* BeZn3TeS3 (space group R3m): DFT (PBEsol) bulk modulus 72 GPa
* ZrCuSn (space group Pnma), (010) surface, 8.6 Å film: DFT (PBEsol) surface energy 1.6 J/m²
* YAlSn2 (space group P4/mmm), neutral Y-on-Sn antisite, 32-atom cell: r2SCAN meta-GGA density of states within about 0.4 eV of the Fermi level 0.470 states/eV per atom
* MgZnGa4O8 (space group C2/m), Cd substituting for Ga (4-fold site), 1 in 8: HSE06 hybrid DFT (remark: doubtful: it includes the strain energy of another functional's geometry) substitution energy 4.5 eV
* VCoSi (space group Pnma), (001) surface, 13.5 Å film: DFT (PBEsol) surface energy 3.3 J/m²
* Ca$_{5}$Sn$_{3}$H (space group Fmmm, no. 69), neutral missing Ca atom (VCa) (4-fold site), 36-atom cell, from the pure elements: r²SCAN+SOC (remark: doubtful: it includes the strain energy of another functional's geometry) defect formation energy 2.7 eV
* KScSe$_{2}$, (11$\bar{2}$0) slab, about 14 Å thick (on the ordered crystal's own axes), with Ag for the outermost K: DFT (PBEsol) electron affinity 4.2 eV
* Zn2Ga4SeS7 (space group Pm): HSE06+D3(BJ) calculated band gap 0.7 eV
* BaN$_{3}$Cl (space group P2$_{1}$/m, no. 11), neutral missing N atom (VN) (2-fold site), 30-atom cell, from the pure elements: r2SCAN meta-GGA defect formation energy 0.7 eV
* Ti$_{8}$Si (space group I4/mmm, no. 139), (100)-oriented surface, 8.6 Å film: r2SCAN meta-GGA calculated band gap 0.0 eV
* gamma-titanium monoaluminide, Al-site Mo (MoAl), 1 in 16: r2SCAN meta-GGA density of states within about 0.4 eV of the Fermi level 0.801 states/eV per atom
* SrMg6La5, (001) film, about 8 Å thick ({110} on the underlying cubic axes): PBEsol+SOC work function 3.4 eV
* In$_{2}$NbVO$_{8}$ (space group I$\bar{4}$, no. 82): MACE-MPA-0 (machine-learned potential) (remark: doubtful: the cell and its end members may not have kept one structure) energy of mixing from InVO4 and InNbO4 in the I41/a structure -6.597 meV/atom
* Pd$_{3}$AuBi$_{2}$Sb$_{6}$ (space group R$\bar{3}$, no. 148): PET-OMat-S (machine-learned potential) bulk modulus 76 GPa
* Ga$_{2}$GeO$_{5}$ (space group Pnnm, no. 58), Ge-site Be (BeGe), 1 in 4: r2SCAN meta-GGA calculated widest gap near the Fermi level 2.130 eV, calculated gap between filled and empty levels 0.237 eV
* Y$_{3}$RuAu$_{2}$ (space group P4/mmm, no. 123), (110)-oriented surface, 9.8 Å film: DFT (PBEsol) density of states within about 0.2 eV of the Fermi level 0.779 states/eV per atom
* Y$_{2}$V$_{2}$O$_{7}$ (space group C2/m, no. 12), (110)-oriented surface, 16.0 Å film: r2SCAN meta-GGA mean distance to the nearest neighbour 1.852 Å, distance between the film's outermost nuclei 15.14 Å, shortest distance between two atoms 1.693 Å
* Sc$_{4}$InGa$_{3}$N$_{8}$ (space group P3m1, no. 156), neutral missing Ga atom (VGa) (site 2 of 3), 48-atom cell: BEEF-vdW (remark: doubtful: the cells may differ in a second way, such as a distortion that only some of them made, so their differences needn't come from the stated change) calculated widest gap near the Fermi level 0.990 eV, calculated gap between filled and empty levels 0.080 eV
* Ti$_{4}$N$_{3}$ (space group Cmmm, no. 65), Ti-site Mo (MoTi) (5-fold site), 1 in 16: DFT (PBEsol) substitution energy 2.5 eV
* AuFe3N (space group Pm-3m): DFT (PBEsol) net moment 1.4 μB per atom
* Ca$_{3}$Pd$_{4}$Sn$_{2}$ (space group C2/m, no. 12): r2SCAN meta-GGA lattice constant a 10.36 Å, lattice constant b 4.529 Å, lattice constant c 8.779 Å, density 6.378 g/cm³, mean distance to the nearest neighbour 2.788 Å, β of the conventional cell 97.83 °
* Sc$_{2}$ZrAl$_{6}$ (space group P6/mmm, no. 191), Zr-site Ta (TaZr), 1 in 6: r2SCAN meta-GGA density of states within about 0.4 eV of the Fermi level 0.360 states/eV per atom
* NaIBr$_{2}$ (space group P6$_{3}$/mmc, no. 194), (11$\bar{2}$0)-oriented surface, 9.2 Å film: HSE06 hybrid DFT calculated band gap 2.6 eV
* SbP$_{5}$ (space group P2$_{1}$/m, no. 11): r2SCAN meta-GGA energy of formation 0.1 eV per atom
* Nb$_{3}$Ni (space group Pm$\bar{3}$n, no. 223), Ni-site Fe (FeNi), 1 in 8: r2SCAN meta-GGA substitution energy 0.7 eV
* LaYBi (space group I4/mmm, no. 139), (001)-oriented surface, 8.9 Å film: r²SCAN+SOC work function 2.6 eV
* LaIrCoP$_{2}$ (space group I$\bar{4}$m2, no. 119), neutral Ir-on-La antisite defect (IrLa), 25-atom cell: vdW-DF density of states within about 0.4 eV of the Fermi level 0.623 states/eV per atom
* chalcopyrite MgSiAs2 (space group I-42d), Te substituting for Si, 1 in 8: HSE06 hybrid DFT calculated widest gap near the Fermi level 0.644 eV, calculated gap between filled and empty levels 0.355 eV [observed: undoped MgSiAs2 (I-42d): band gap 1.83 eV]
* BaAg$_{7}$Zn$_{5}$ (space group Cm, no. 8), Ag-site In (InAg) (next to 6 Ag, 2 Ba and 4 Zn), 1 in 14: r2SCAN meta-GGA density of states within about 0.4 eV of the Fermi level 0.336 states/eV per atom
* Cs$_{2}$MnBr$_{6}$ (space group Fm$\bar{3}$m, no. 225): BLYP largest spin moment on one atom 3.060 μB
* TiV$_{2}$Se$_{6}$ (space group C2/m, no. 12): HSE06+D3(BJ) (remark: doubtful: the cells may be in different spin or electronic states, so their differences needn't come from the stated change) density of states within about 0.2 eV of the Fermi level 0.245 states/eV per atom, spin polarisation near the Fermi level 59.94 %, largest spin moment on one atom 1.566 μB
* Hf$_{2}$IrCo$_{2}$ (space group P4/mbm, no. 127), (101)-oriented surface, 9.1 Å film: PET-OMat-S (machine-learned potential) surface energy 2.0 J/m²